How well do first-principles methods describe Mn3GeC (I4/mcm)?

Volume
- calculated, DFT (PBE): 11.2 Å³/atom
- calculated, r2SCAN meta-GGA: 11.63 Å³/atom
- calculated, MACE-MPA-0 (machine-learned potential): 11.16 Å³/atom
- experiment: 11.68 Å³/atom (diffraction)

Lattice constant a
- calculated, DFT (PBE): 5.265 Å
- experiment: 5.38 Å (diffraction)

Lattice constant c
- calculated, DFT (PBE): 8.078 Å
- experiment: 8.068 Å (diffraction)